Calculated properties

MgCdF₄ (No. 65), -3% (010) biaxial strain by DFT-LDA (remark: without LO-TO splitting) → maximum zone-center phonon frequency (no LO-TO splitting) 612 1/cm
CuCNS (No. 186) by r2SCAN meta-GGA (remark: without LO-TO splitting) → maximum zone-center phonon frequency (no LO-TO splitting) 2237 1/cm; vs experimental value: CuCNS (3-layer polytype, R3m): highest zone-centre phonon = 2173 cm⁻¹ (powder, Raman)